1. InSe (space group I4/mcm): DFT-PBE (remark: doubtful: the gap is so narrow that the bands may be crossed or inverted) calculated smallest direct gap 0.056 eV; vs experimental value: InSe (rhombohedral, R3m): smallest direct gap 1.35 eV
2. IrPtCu2Al8 (space group C222): MACE-MPA-0 (machine-learned potential) B_0 149 GPa
3. cubic WS2 (space group No. 227): PET-MAD-S 1.6 (machine-learned potential) polycrystalline P-wave velocity 4.216 km s⁻¹, S-wave velocity of the polycrystalline material 2.149 km s⁻¹, Θ_D (elastic) 274.7 K; vs experimental value: WS2 (2M (monoclinic, 1T' layers), C2/m): Debye temperature 206.7 K (powder, calorimetric, heat capacity)
4. CuInSiO4 (space group I212121), at 3 GPa: DFT-PBEsol (remark: doubtful: it relaxed to a cell whose proportions differ from the given one's by over 8%) average volume per atom 11 Å³ per atom
5. orthorhombic ordered Sn0.25Si0.25Ge0.5 (space group No. 25): DFT-PBEsol cell length a 4.103 Å, b-axis lattice constant 4.134 Å, c lattice constant 5.854 Å, crystal density 4.884 g/cm3, mean nearest-neighbour distance 2.488 Å
6. Cd3HgTe4 (space group Pm), -1.5% uniaxial strain along [010]: HSE06@PBE calculated bandgap 0.9 eV; vs experimental value: Cd0.75Hg0.25Te (alloy, F-43m): optical gap 1.03 eV (film, electrodeposited, annealed at 300 C, optical absorption)
7. Ca2WN2 (space group C2/m), +3% biaxial strain in the (100) plane, other dimensions held: SevenNet-0 (machine-learned potential) total energy per atom referenced to zero strain 14.14 meV atom⁻¹, ⟨σ_∥⟩ (tension positive) 4.051 GPa
8. α-quartz SiO2 (space group No. 154), ε_biax = +1% in the (0001) plane: DFT-r2SCAN calculated smallest direct gap 6.723 eV; vs experimental value: unstrained SiO2 (P42/mnm): optical gap 8.75 eV (single crystal, 290 K, optical absorption threshold)
9. tetragonal BaIn4Si3 (space group No. 123): revPBE formation enthalpy 0.0 eV atom⁻¹
10. Sr3Zr3In2C2 (space group P-4m2): MACE-MPA-0 (machine-learned potential) formation enthalpy -0.1 eV atom⁻¹
11. hexagonal Nb5MoN6 (space group No. 187), ε_biax = -3% in the (0001) plane, all other strains zero: DFT (LDA) electronic density of states near the Fermi level (within about 0.4 eV) 0.256 states/eV per atom, total energy per atom referenced to zero strain 55.44 meV atom⁻¹, ⟨σ_∥⟩ (tension positive) -30.64 GPa
12. moissanite-6H (SiC), ε_biax = +1.5% in the (0001) plane, all other strains zero: GFN1-xTB (tight binding) electron band mass 0.62 m₀; vs experimental value: unstrained SiC (6H, P63mc): electron mass 0.61 m_e
13. trigonal Se (space group No. 154), sheared by +2.25% between the [1-100] and [0001] axes: DFT (LDA) (remark: without LO-TO splitting) highest Γ-point phonon frequency 200 cm⁻¹; vs experimental value: unstrained Se (trigonal, P3121): highest zone-centre phonon 237 cm⁻¹ (A1 Raman)
14. TiMo3S4Se4 (space group Pm): PBE+D3(BJ) mean distance d_avg of the 6 nearest atoms from the Ti site 2.458 Å
15. orthorhombic ordered Si0.5Sn0.5 (space group No. 44): PBE0 calculated smallest direct gap 0.935 eV
16. orthorhombic WGeSi (space group No. 43): BLYP electronic density of states near the Fermi level (within about 0.2 eV) 0.419 states/eV per atom
17. tetragonal CeMgBiSb (space group No. 129): DFT-PBE crystal density 7.248 g/cm3, mean nearest-neighbour distance 3.139 Å, cell length a 4.537 Å, c lattice constant 11.03 Å, mean distance d_avg of the 12 nearest atoms from the Ce site 3.505 Å
18. MoS2, freestanding sheet, both in-plane lattice constants changed by +4%: DFT-PBE (remark: without LO-TO splitting) highest Γ-point phonon frequency 437 cm⁻¹
19. monoclinic W3Ge2Si4 (space group No. 8), ε_biax = +1.5% in the (001) plane: DFT-r2SCAN d_max from Ge to its first coordination shell 2.722 Å, out-of-plane strain ε_⊥ for the (001) orientation -0.683 %
20. K2BiPb3 (space group R-3m): DFT-PBE (remark: doubtful) electronic density of states near the Fermi level (within about 0.2 eV) 0.477 states/eV per atom
21. cubic ordered V3Ge0.5Si0.5 (space group No. 200), under uniaxial strain of +1.2% in the [001] direction: DFT-PBE crystal density 6.352 g/cm3, mean nearest-neighbour distance 2.389 Å, shortest bond length from Si to its first coordination sphere 2.626 Å, d_max from Si to its first coordination shell 2.648 Å, mean transverse normal strain -0.407 %
22. rhombohedral Cs2LiInCl6 (space group No. 166), ε_biax = +1.6% in the (0001) plane, all other strains zero: DFT-PBEsol electron band mass 0.71 m₀
23. trigonal Ca3SiS (space group No. 156): PET-OMat-S (machine-learned potential) (remark: without LO-TO splitting) highest Γ-point phonon frequency 312 cm⁻¹
24. tetragonal In2GaSb3 (space group No. 119): DFT-PBEsol crystal density 5.646 g/cm3, mean nearest-neighbour distance 2.746 Å, cell length a 4.518 Å, c lattice constant 19.15 Å, mean distance d_avg of the 4 nearest atoms from the Sb site 2.767 Å
25. trigonal Pb2SnI6 (space group No. 156), ε_biax = +1.5% in the (0001) plane: DFT (LDA) (remark: doubtful) directional harmonic mean hole mass ⟨1/m_h*⟩⁻¹ 1.039 m₀
26. monoclinic ordered Cd0.25Mg0.5Zn0.25S0.75Se0.25 (space group No. 8), ε_biax = +2.4% in the (001) plane, all other strains zero: GLLB-SC calculated smallest direct gap 3.525 eV
27. trigonal BeZnO2 (space group No. 156), ε_biax = +0.75% in the (0001) plane: DFT-PBE cell length a 2.994 Å, c lattice constant 4.994 Å, crystal density 4.559 g/cm3, mean nearest-neighbour distance 1.736 Å, shortest bond length from Be to its first coordination sphere 1.594 Å, d_max from Be to its first coordination shell 1.806 Å
28. rhombohedral PbCdSSe (space group No. 160): DFT-PBE directional harmonic mean hole mass ⟨1/m_h*⟩⁻¹ 0.490 m₀
29. MoSSe, sheet, +1.5% biaxial strain in its plane: HSE06@PBE E_vac − E_VBM 5.7 eV
30. orthorhombic Mo4IrPt3 (space group No. 25), ε_biax = -1.5% in the (001) plane: PET-MAD-S 1.6 (machine-learned potential) average volume per atom 15 Å³ per atom
31. orthorhombic TiTa (space group No. 65), under uniaxial strain of -1.6% in the [100] direction: DFT-PBEsol DOS at E_F 1.683 states/eV per atom, average v_F 3.760 10⁵ m/s, total energy per atom referenced to zero strain 1.047 meV atom⁻¹, σ_uniaxial (tensile > 0) -1.411 GPa
32. β-Ge3N4: DFT-PBEsol elastic stiffness constant C33 407.6 GPa, elastic stiffness constant C44 65.30 GPa, isotropic Poisson ratio (VRH) 0.313, empirically estimated Vickers hardness 12.04 GPa, polycrystalline P-wave velocity 7.477 km s⁻¹, S-wave velocity of the polycrystalline material 3.898 km s⁻¹; vs experimental value: Ge3N4 (Fd-3m): Vickers hardness 25 GPa (load 5 N)